## Cu4ErIn (space group F-43m, no. 216)
PBEsol+SOC results
net spin moment: 0.42 μB per atom

## Gd3ScC (space group Pm-3m), on the lattice of Gd3ScO
optB86b-vdW+U results
remark: doubtful
net spin moment: 4.60 μB per atom

## L21 AlCo2Mn, +1.2% biaxial strain in the (111) plane
r2SCAN+rVV10 results
net spin moment: 1.05 μB per atom
experiment: unstrained AlCo2Mn (Fm-3m): saturation moment per atom 0.99 μB (polycrystal, 5 K, SQUID magnetometry)

## Mn7S3Te4 (space group Imm2, no. 44)
HISS results
remark: not the ground state
net spin moment: 2.50 μB per atom

## Hf2VPt (space group Fm-3m)
WC results
net spin moment: 0.26 μB per atom

## Fe5Ni (space group P4/mmm), +1.5% uniaxial strain along [001]
DFT-PBEsol results
remark: not the ground state
net spin moment: 2.03 μB per atom

## CoMn2Sn (space group F-43m, no. 216), -1.2% uniaxial strain along [111]
DFT-PBEsol results
remark: doubtful
net spin moment: 0.75 μB per atom
experiment: unstrained CoMn2Sn (F-43m): saturation moment per atom 0.745 μB (polycrystal, 5 K, SQUID)

## HfN6Nb2V3 (space group P312, no. 149)
WC results
remark: doubtful
net spin moment: 0.05 μB per atom

## NNi3 (space group P-6m2, no. 187)
PBEsol+SOC results
net spin moment: 0.14 μB per atom

## CNNbV (space group P-6m2, no. 187)
WC results
net spin moment: 0.13 μB per atom

## Au6MoZn (space group P4/mmm, no. 123)
r2SCAN+rVV10 results
net spin moment: 0.45 μB per atom

## γ-Ni2O4Si, +1.5% biaxial strain in the (111) plane
LDA+U results
net spin moment: 0.57 μB per atom